Simulation summary

When Ag₈Al₈OS₁₅ in C2 (no spin) is calculated with r²SCAN, the computed bandgap is 2.26 eV.
We ran HSE on jacutingaite (HgPt₂Se₃) and found that its computed bandgap is 0.00 eV.
Experimentally, Sr3MgSi2O8 (monoclinic P21/a, P21/c) has a band gap of 5.96 eV (powder, diffuse reflectance spectroscopy). We ran DD-RSH-CAM with spin-orbit coupling on Sr3MgSi2O8 in C2/c and found that its computed bandgap is 8.61 eV.
We ran HSE on PtGeSe in Pca2₁ and found that its computed bandgap is 0.86 eV.
When CrSeBr in Pmmn is calculated with HSE, the computed bandgap is 1.06 eV.
When BiFeSb₁₄Te₂₄ in Cm is calculated with HSE, the computed bandgap is 0.00 eV.
When Ba24RhSn7O40 in I-4 is calculated with r²SCANh, the computed bandgap is 1.84 eV.
When Ba5(BO3)3F (Pnma) is measured, the optical gap is 5.3 eV (orthorhombic, Sr5(BO3)3F type, single crystal, 300 K, optical absorption). We ran HSE on Ba5(BO3)3F in Pnma and found that its computed bandgap is 5.68 eV.
We ran HSE on ScNbNi2Sn2 in R3m and found that its computed bandgap is 0.64 eV.
When PrAgOSe in P4/nmm is calculated with HSE (remark: 4f levels left out), the computed bandgap is 2.06 eV.
We ran HSE on TmBiO₃ in R3c (remark: 4f levels left out) and found that its computed bandgap is 4.28 eV.
We ran r²SCAN on ZnTiN₂ in P6₃/mmc and found that its computed bandgap is 0.37 eV.